GaAl2BP4 in R3m, No. 160, (0001) plane strained biaxially by -2.4% by DFT-HSE06 -> theoretical minimum direct band gap 2.005 eV
Ba2BiTaO6 in C2/m, +1% uniaxial strain along [001] by DFT-PBEsol -> theoretical minimum direct band gap 2.359 eV; vs observed: Ba2BiTaO6 (R-3): band gap = 3.2 eV (film, 40 nm, optical absorption)
Ga4P2AsSb in P-4m2, No. 115 by r2SCAN+D4 -> theoretical minimum direct band gap 0.857 eV
Rb2AuBr in Fm-3m, No. 225 by PBEsol+SOC -> theoretical minimum direct band gap 2.997 eV
BiGaTe3 in Cmc21 by DFT (LDA) -> theoretical minimum direct band gap 0.892 eV
Ag2ScInS4 in I-4, No. 82 by DFT-r2SCAN -> theoretical minimum direct band gap 2.011 eV
BaMgH2O2At2 in Cm by DSH -> theoretical minimum direct band gap 4.577 eV
barium orthogermanate (Ba2GeO4) in I4/mmm, No. 139, fixed Ba2SnO4 cell by DFT-HSE06 -> theoretical minimum direct band gap 3.917 eV
GaAlB3N5 in R3m, No. 160, at 5 GPa by vdW-DF-C09 -> theoretical minimum direct band gap 3.639 eV
Ag3AlGa2O6 in C2/m, No. 12, +2% uniaxial strain parallel to [001] by DFT-HSE06 -> theoretical minimum direct band gap 2.472 eV
Bi4O7 in P-1, No. 2 by DFT-PBEsol -> theoretical minimum direct band gap 1.193 eV; vs observed: band gap = 1.82 eV (powder, UV-vis diffuse reflectance)
scandium tantalate (ScTaO4) in C2/c, No. 15, (001) plane strained biaxially by -3.6% by DFT-HSE06 -> theoretical minimum direct band gap 5.501 eV, strain energy 23.77 meV/atom, direction-averaged in-plane stress σip (positive for tension) -10.40 GPa